[r2SCAN] Sc5Se6 [C2/m, #12]: formation energy = -1.94 eV per atom
[r2SCAN] Bi4As2S3 [P-3m1, #164]: r2SCAN electron-phonon coupling constant λ at a doping of 0.1 holes per atom = 0.98, logarithmic average phonon frequency ω_log at 0.1 holes per atom in r2SCAN = 9.9 meV, superconducting critical temperature Tc at a hole doping of 0.1 per atom (anisotropic theory, r2SCAN) = 8.0 K, superconducting critical temperature Tc at a hole concentration of 0.1 per atom in r2SCAN = 8.0 K
[r2SCAN] HfSnO4 [P21/c], (211) surface: surface energy γ = 1.46 J m-2
[the Boltzmann equation for a metal (r²SCAN, scaled by Ziman's formula, with PBEsol's spin-orbit correction)] In3SbSe2 [I4/mmm]: Ziman resistivity ρe-ph at T = 77 K (r²SCAN plus SOC correction, if any) = 6.99 μΩ·cm
[r2SCAN] Hf6NbN8 [Fm-3m]: net magnetization = 0.00 Bohr magnetons per atom
[r²SCAN+rVV10] Mg3Rb2Te4 [C222, #21]: bulk modulus = 21 GPa
[r²SCAN+rVV10] Sc5AsTe5 [C2/m, #12]: modulus of elasticity in shear = 41 GPa, tensile modulus = 100 GPa
[AMSET without the carriers' screening of phonons (r²SCAN's bands fitted to HSE06's, with spin-orbit coupling)] vanadium(V) oxide [P4/n, #85], temperature: 900, bands: hse06, carriers: electrons, doping: 19: electron mobility at 900 K (AMSET) = 3 cm²/Vs, AMSET electron mobility along the second-best axis at 900 K = 5 cm²/Vs, POP share of the total electron scattering rate at 900 K (pure crystal) = 98 %, electron POP scattering rate at 900 K (undoped crystal) = 339.7 per ps, μe (n = 10¹⁹ cm⁻³, 900 K, AMSET) = 3 cm²/Vs, AMSET n-type conductivity at 900 K for n = 10¹⁹ cm⁻³ = 5 S/cm
[r²SCAN+rVV10] MgAg2GeTe4 [I-4, #82], temperature: 300: κL,c(300 K) from DFT (r2SCAN) + phonon BTE = 0.85 W/(m K)
[r2SCAN] Cs2RbHf3Ge3SbO16 [Pc], (100) surface (remark: may be polar): surface energy γ = 0.74 J m-2
[r2SCAN] Ba3Al2TiO10B2F2 [Amm2, #38]: bulk modulus = 136 GPa
[r2SCAN] pyrite-type nickel diarsenide: modulus of elasticity in shear = 75 GPa, tensile modulus = 189 GPa
[HSE06] Sn4Ag3KGe3Si3As12 [R3, #146]: computed energy gap = 0.51 eV
[DD-r²SCANH] MgCaS2 [R-3m, #166]: Eg^dir − Eg (DD-r2SCANH) = 1.05 eV
[r²SCAN+U] NiPdO3 [R-3]: modulus of elasticity in shear = 85 GPa, tensile modulus = 222 GPa
[a fit to the RPA's screening (on r²SCAN's bands)] beta-lithium aluminum oxide: range-separation parameter of the model dielectric function = 1.38 Å⁻¹
[strained cells' stresses (r²SCAN+rVV10)] In3AsS3 [Cm, #8]: longitudinal elastic constant cl (input to AMSET) = 52 GPa
[r2SCAN] Rb4Hf4Ge3O16 [R3m], (01-12) surface (remark: may be polar): surface energy γ = 0.81 J m-2
[r2SCAN] Zn4Be3Ge3O13 [P-43n], (110) surface: surface energy γ = 0.99 J m-2
[r2SCAN] MnPd7 [Fm-3m]: mass per unit volume = 11.12 g/cm³, energy relative to competing phases = -1 meV atom⁻¹, cohesive energy per atom = 4.18 eV per atom
[HSE06] ZnCdO2 [Pmc2_1, #26]: computed minimum direct band gap = 1.60 eV
[r2SCAN] MnAl2CrN4 [I-4], (112) surface (remark: may be polar): surface energy γ = 1.80 J m-2
[Boltzmann transport at a constant relaxation time (r²SCAN's bands fitted to HSE06's, with spin-orbit coupling)] Sn3RbSb3 [Pnma, #62], temperature: 900, bands: hse06, doping: 19: Seebeck coefficient at 900 K and an electron concentration of 10¹⁹ cm⁻³ in the constant relaxation time approximation = -462 μV/K, electron inertial (conductivity) effective mass at 900 K for n = 10¹⁹ cm⁻³ = 0.62 m₀, Fermi surface complexity factor at an electron concentration of 10¹⁹ cm⁻³ and 900 K = 2.9, power factor S²σ at optimal electron doping at 900 K for a relaxation time of 10 fs = 49.1 μW/(cm K²), (S²σ)_max for electron doping along the highest-PF axis (CRTA, τ = 10 fs, T = 900 K) = 118.7 μW/(cm K²), n-type PF_best/PF_worst at 900 K and the optimal doping for the best axis = 10.0
[revTPSS] Al2Fe5Mo [R-3m, #166] (remark: the magnetic order is undecided): net magnetization = 0.49 Bohr magnetons per atom
[r²SCAN, for the best-conducting or the mean polarisation] Sc3ON2 [Immm, #71]: energy of the lowest-lying plasmon mode for the most conducting or the mean polarization = 2.14 eV
[r2SCAN] Ni2BiO4 [Fd-3m, #227]: computed energy gap = 0.00 eV
[HSEsol] Bi3NaS5 [P-1, #2]: computed minimum direct band gap = 1.93 eV, mass per unit volume = 5.78 g/cm³, energy relative to competing phases = 22 meV atom⁻¹
[Eliashberg theory (on r²SCAN's linear response, with PBEsol's spin-orbit correction)] PbTl [P6_3/mmc, #194], spin-orbit: if heavy: isotropic Eliashberg Tc = 7.1 K, r2SCAN superconducting critical temperature from the anisotropic Eliashberg equations with any spin–orbit coupling (SOC) correction applied = 7.3 K, Allen-Dynes logarithmic average frequency ωln (r2SCAN, any SOC correction included) = 4.0 meV, Sommerfeld constant from r2SCAN with any spin-orbit coupling correction included = 7.72 mJ/(mol K²), defect-free London length λL calculated with r2SCAN, including the spin-orbit correction if any = 56 nm, clean-limit coherence length (r2SCAN, with any SOC correction) = 42 nm
[HSE06] BeP2 [C2/c]: formation energy = -0.41 eV per atom
[r2SCAN] (010) arsenopyrite-type RuAsS surface: surface energy γ = 1.30 J m-2
[r²SCAN with the coupling to phonons] GaZnTm [P6_3mc, #186]: electronic heat capacity coefficient γel (r2SCAN functional) = 0.88 mJ/(mol K²)
[r2SCAN] CaCO3 [Cc]: cell volume per atom = 12.5 A^3/atom; vs expt.: volume = 12.37 Å³/atom (diffraction)